TM predicts that a neutral Mo antisite on the Ti site (site 2 of 2) in Ti₂MoAl₅ intermetallic (P4/mmm) (32-atom supercell) has a density of states within about 0.4 eV of the Fermi energy of 0.650 states/eV per atom. vdW-DF-cx predicts that a substitutional Bi impurity at the Pb site in YCuPbS₃ (yttrium copper lead sulfide) (Pnma) (on 1 of 8 sublattice sites) (remark: doubtful: it includes the strain energy of another functional's geometry) has a substitution energy E_sub of 1.74 eV. DFT-LDA predicts that Li2TiF6 (P-31m) has a V/N of 9.6 Å³ per atom. When Li2TiF6 (P42/mnm) is measured, the volume is 10.64 Å³/atom (diffraction). r2SCAN meta-GGA gives Sn substituting for Al (10-fold site) in LaAl (Cmcm) (1 in 16) a density of states within about 0.4 eV of the Fermi energy of 0.655 states/eV per atom. r2SCAN meta-GGA gives a (112̄0) slab of Co₅NiCu intermetallic (R3m) (3.7-Å-thick slab) an E_vac − EF of 4.33 eV. DFT (PBEsol) predicts that In4P3As (R3m) has a V/N of 26.1 Å³ per atom. DFT (PBEsol) gives Sb substituting for Sn in Ag5InSn (P4/mmm) (1 in 4) a density of states within about 0.4 eV of the Fermi energy of 0.336 states/eV per atom. HSE06 hybrid DFT gives delafossite AgInO₂ (R3̄m) a calculated largest energy gap near the Fermi level of 1.657 eV and a calculated E_gap (HOMO-LUMO) of 1.657 eV. Experimentally, it has a band gap of 2.0 eV. HSE06 hybrid DFT predicts that a (001) slab of Rh₄InSn₆ intermetallic (I4̄2m) (4.8-Å-thick slab) has a density of states within about 0.2 eV of the Fermi energy of 0.400 states/eV per atom. optB88-vdW predicts that a neutral Ir-on-Hf antisite (next to 8 Zn) in Hf4IrZn3 (Pmmm) (32-atom cell) has a density of states within about 0.4 eV of the Fermi energy of 0.654 states/eV per atom. r²SCAN+rVV10 gives a neutral Kr interstitial in K7TaAs4 (Pmn21) (24-atom cell) a calculated largest energy gap near the Fermi level of 1.663 eV and a calculated E_gap (HOMO-LUMO) of 1.663 eV. Measurements on undoped K7TaAs4 (Pmn21) find a band gap of 1.8 eV. r²SCAN+SOC gives the neutral Al self-interstitial in Ag₃Al₅ intermetallic (P2/m) (32-atom supercell) a density of states within about 0.4 eV of the Fermi energy of 0.275 states/eV per atom.